Calculated properties

## AuS2Cl in C2221
r2SCAN+D3(BJ) results
mean electron effective mass: 0.84 m_e

## ordered NaBr0.5I0.5 in P4/mmm
PBEsol+D3 results
computed band gap: 4.03 eV

## Sr8RuRhO12 in R-3
MACE-MPA-0 (machine-learned potential) results
bulk modulus: 93 GPa

## ScIn2Al2N5 in R3m
PET-OMat-S (machine-learned potential) results
volume: 13.6 Å³/atom

## MgAgGaSe3 in Cm
rSCAN results
remark: doubtful: it includes the strain energy of another functional's geometry
formation energy: -0.82 eV/atom

## Co2AgCu2In in P-6m2
AM05 results
remark: doubtful: it includes the strain energy of another functional's geometry
formation energy: 0.35 eV/atom

## Sn3PtSSe7 in Cm
r2SCANh results
computed band gap: 1.25 eV

## Rb2MnFeC6N6 in Fm-3m, on the lattice of Cs2MnFeC6N6
PBEsol results
elastic constant C44: 4.81 GPa
largest spin moment on one atom: 0.806 μB
Poisson's ratio (Hill average): 0.356

## VSnO4 in Pmn21
PBEsol results
formation energy: -1.96 eV/atom

## MgIrRuCoC in Pmmm
r²SCAN results
lattice constant a: 3.755 Å
lattice constant b: 4.020 Å
lattice constant c: 4.063 Å
density: 10.52 g/cm³
mean distance to the nearest neighbour: 2.109 Å

## NbCoNiCu in Pmmm
LDA results
density of states within about 0.2 eV of the Fermi level: 1.226 states/eV per atom
mean Fermi velocity: 2.199 10⁵ m/s

## ordered Ga0.6Al0.4As in I-4m2, -1.5% uniaxial strain along [100]
HSE06 results
remark: doubtful: the k-mesh, or the interpolation on it, may be too coarse
computed band gap: 1.87 eV
observed: Ga0.6Al0.4As (alloy, F-43m): band gap = 1.92 eV (film, 296 K, band-edge photoluminescence peak energy, composition by AES)

## Cs2MgGe in Cmcm
r²SCAN results
transverse speed of sound in a polycrystal: 1.207 km/s
elastic Debye temperature: 115.2 K

## Ti2Cu7 in Fmmm
EAM (force field) results
lowest optical phonon at the zone centre (negative if imaginary): 66.52 cm⁻¹

## SnPt3S8 in C2/m
MACE-MPA-0 (machine-learned potential) results
remark: doubtful: it includes the strain energy of another functional's geometry
formation energy: -0.35 eV/atom

## Bi3Se4 in R-3m
r2SCAN+D3(BJ) results
volume: 29.1 Å³/atom
observed: volume = 29.67 Å³/atom (diffraction)

## Ta2GaC MAX phase
PET-OMat-S (machine-learned potential) results
volume: 14.5 Å³/atom

## Fe3B in I-42m, +3% biaxial strain in the (001) plane
PET-OMat-S (machine-learned potential) results
energy relative to the unstrained cell: 17.33 meV/atom
mean in-plane stress, positive in tension: 9.299 GPa

## tantalum diselenide in R3m, at 6 GPa
vdW-DF3-opt2 results
computed band gap: 0.00 eV
observed: TaSe2 (R3m) at ambient pressure: band gap = 0 eV (a metal, no gap)

## LaY2O4 in Cmcm, +1.5% biaxial strain in the (001) plane, other dimensions held
r²SCAN results
remark: doubtful: the average over energy may be far from the value at the Fermi level itself, and can even change the other way
density of states within about 0.4 eV of the Fermi level: 0.242 states/eV per atom

## WNi3 in P63/mmc
PBEsol results
formation energy: -0.06 eV/atom

## Cs2CaZn2S4 in C2/m, -1% uniaxial strain along [010]
PBEsol results
remark: doubtful
hole mass (harmonic mean over directions): 0.747 m_e

## beryllium selenide in P-3m1
TASK results
computed smallest direct gap: 5.603 eV
observed: BeSe (zincblende, F-43m): smallest direct gap = 5.5 eV (direct gap at zone centre)

## Sr2CrO3H in Immm
HSE12s results
remark: not the ground state
largest spin moment on one atom: 2.432 μB